Computed values

Cd2SSe in P3m1, #156 was studied in GLLB-SC, where its theoretical smallest direct gap equals 1.650 eV.

A nanosheet of β-HfNI (1 layer thick) was studied in HSE03, where its theoretical smallest direct gap equals 2.771 eV.

A (010)-oriented surface of NaLiSb2Se4 in Cm, #8 (film thickness 11.5 Å) was studied in LDA, where its theoretical smallest direct gap equals 0.441 eV.

Ge4Si in C2/m, #12 was studied in HSEsol, where its theoretical smallest direct gap equals 1.451 eV. As measured, Si0.2Ge0.8 (hexagonal (lonsdaleite, 2H) random alloy, P63/mmc) has a band gap of 0.57 eV (nanostructure, 4 K, photoluminescence).

A nanosheet of CdI2-type HfSe2 (3L) was studied in PBE0@PBE, where its theoretical smallest direct gap equals 3.031 eV. Experimentally, bulk HfSe2 (1T, P-3m1) has a smallest direct gap of 2.02 eV (reflectivity).

Within HSEsol, Al2CO in P-6m2, #187 is found to have a theoretical smallest direct gap of 2.866 eV.

Within HSE06@PBE, Cs2FI in R-3m, #166 is found to have a theoretical smallest direct gap of 4.499 eV.

Within HSE06@PBE, a sheet of orthorhombic GeS in Pnma (2 layers) is found to have a theoretical smallest direct gap of 2.115 eV. When bulk GeS (Pnma) is measured, the smallest direct gap is 1.6 eV (single crystal, room-temperature absorption).

Within HSE06@PBE, a (001)-oriented surface of BiPO4 in Cmcm, #63 (film thickness 10.8 Å) is found to have a theoretical smallest direct gap of 5.434 eV.

Within revPBE, the (010) surface of monoclinic ZrO2 in P21/c (5.2 Å film) is found to have a theoretical smallest direct gap of 2.219 eV. As measured, bulk ZrO2 (monoclinic, P21/c) has a smallest direct gap of 5.3 eV (electron energy loss spectroscopy).

A (10-10)-oriented surface of ZnO (film thickness 8.5 Å) was studied in GGA-PBE, where its theoretical smallest direct gap equals 1.055 eV. Experimentally, bulk ZnO (P63mc) has a band gap of 3.37 eV (powder, 10 K, photoluminescence).

Within PBE0@PBE, a (110)-oriented surface of 3C-SiC in F-43m, #216 (d_slab = 9.2 Å, hydrogen termination) is found to have a theoretical smallest direct gap of 3.611 eV. In experiments on bulk SiC (cubic, F-43m), the smallest direct gap is 6.0 eV (300 K).

orthorhombic tridymite (SiO2) in C222_1, #20 was studied in HSE06@PBE, where its theoretical smallest direct gap equals 7.387 eV. In the lab, SiO2 (P42/mnm) shows an optical gap of 8.75 eV (single crystal, 290 K, optical absorption threshold).

A (110)-oriented surface of GeSiO4 in I4_1md, #109 (film thickness 4.3 Å) was studied in HSE06@PBE, where its theoretical smallest direct gap equals 4.995 eV.

A (0001)-oriented surface of phenacite-type Ge3N4 (film thickness 7.7 Å) was studied in PBE+D3, where its theoretical smallest direct gap equals 0.793 eV.

A nanosheet of Ge4H was studied in r²SCAN, where its theoretical smallest direct gap equals 0.408 eV.